First-principles data

Crystal & Symmetry & System & Functional & Remark & Result & experiment \\
\hline
Ba2SrZr2SnO9 & P3m1, #156 & at 12 GPa & GGA-PBE & - & average volume per atom 13.8 Å³/atom & - \\
CoSi & Fm-3m, #225 & - & GFN1-xTB (tight binding) & - & energy relative to the P213 phase 138.5 meV/atom & - \\
simple cubic Sb & - & - & r²SCAN & - & average volume per atom 29.3 Å³/atom & volume 31.55 Å³/atom (diffraction) \\
GeSSe & - & two-dimensional crystal, +2.4% uniaxial strain in its plane, at right angles to a shortest lattice vector, other dimensions held & DFT-LDA & - & strain energy 3.930 meV/atom; uniaxial stress (tension positive) 1.769 N/m & - \\
ilmenite-type ZnGeO3 & R-3 & +1% biaxial strain in the (10-10) plane & GGA-PBE & - & strain energy 1.361 meV/atom; average in-plane normal stress (+ tensile, − compressive) 2.183 GPa & - \\
Ti2ZrSe6 & - & two-dimensional crystal & GGA-PBEsol & - & vacuum work function 5.36 eV & - \\
HgPNI2 & Amm2 & at 1 GPa & rev-vdW-DF2 & - & average volume per atom 29.1 Å³/atom & - \\
Cd4Se3Te & Cm, #8 & +1.12% shear strain between [010] and [100] & GGA-PBEsol & doubtful: the gap is so narrow that the bands may be inverted & m_e* 0.04 m0 & - \\
Y2ScAlO6 & P4/mmm & - & GGA-PBEsol & - & theoretical density 5.119 g cm⁻³; mean nearest-neighbour distance 2.026 angstrom; unit-cell parameter a 3.847 angstrom; lattice parameter c 7.577 angstrom; mean distance d_avg of the 12 nearest atoms from the Y site 2.707 angstrom & - \\
CdZnSi2O6 & R3, #146 & +3% biaxial strain in the (0001) plane & GGA-PBEsol & - & strain energy 24.42 meV/atom; average in-plane normal stress (+ tensile, − compressive) 13.14 GPa & - \\
TiLi3 & Pm-3m, #221 & - & WC & - & lowest ω_opt(Γ) (< 0 if imaginary) 187.2 cm-1 & - \\
CdHg3Te4 & P-4m2, #115 & - & PET-OMat-S (machine-learned potential) & without LO-TO splitting & maximum zone-center phonon frequency (no LO-TO splitting) 136 cm-1 & - \\
NbSiP & P4/nmm, #129 & on the lattice of NbSiAs & PET-OMat-S (machine-learned potential) & - & K_0 126 GPa & - \\
ScSbSeTe2 & R3m, #160 & -3% biaxial strain in the (0001) plane, other dimensions held & vdW-DF-cx & doubtful & N(E) within ~0.2 eV of E_F 0.049 states/eV per atom & - \\
Ru4Co & R-3m, #166 & - & GGA-PBE & - & unit-cell parameter a 2.674 angstrom; lattice parameter c 32.36 angstrom; theoretical density 11.52 g cm⁻³; mean nearest-neighbour distance 2.630 angstrom; minimum first-shell distance around Ru 2.601 angstrom; first-shell Ru bond distance (max.) 2.694 angstrom & - \\
Sn8S3Se3Te2 & Pm, #6 & - & rev-vdW-DF2 & - & directionally averaged hole effective mass (harmonic mean) 0.321 m0 & - \\
Ni2CuSn & F-43m, #216 & - & GGA-PBE & - & average volume per atom 13.5 Å³/atom & Ni2CuSn (Fm-3m): volume 13.05 Å³/atom (diffraction) \\
SiSn2GeO8 & Cmm2, #35 & - & DFT-LDA & - & directionally averaged hole effective mass (harmonic mean) 1.425 m0 & - \\
LuTa3O9 & P21/m, #11 & -2.25% biaxial strain in the (100) plane & GGA-PBEsol & doubtful & directionally averaged hole effective mass (harmonic mean) 1.660 m0 & - \\
CoGe & R-3m & +1% biaxial strain in the (11-20) plane & GGA-PBEsol & - & N(E) within ~0.2 eV of E_F 0.828 states/eV per atom; average band velocity magnitude at E_F 3.476 10⁵ m/s; spin polarisation of the electronic states near the Fermi level -20.18 %; maximum site-projected spin moment 0.299 μB; strain energy 2.041 meV/atom; average in-plane normal stress (+ tensile, − compressive) 2.782 GPa & - \\
KLaTi2O6 & Amm2 & - & HSEsol & - & calculated direct gap E_g,dir 3.867 eV & - \\
La2FeVO6 & P4/mmm, #123 & - & MACE-MPA-0 (machine-learned potential) & - & lowest ω_opt(Γ) (< 0 if imaginary) -96.89 cm-1 & - \\
BiTeCl & P63mc, #186 & - & PBE+D3(BJ) & - & average volume per atom 32.4 Å³/atom & - \\
CaMg4Y & P-6m2 & +1.6% biaxial strain in the (0001) plane & WC & - & N(E) within ~0.4 eV of E_F 0.835 states/eV per atom; strain energy 3.321 meV/atom; average in-plane normal stress (+ tensile, − compressive) 1.243 GPa & - \\